Calculated properties

At the DFT-PBEsol level, ilmenite-type NaNbO3 in R-3 (+1% biaxial strain in the (0001) plane) shows a volume per atom of 13 Å³ per atom. Experiment gives unstrained NaNbO3 (R-3) a volume of 12.83 Å³/atom (diffraction).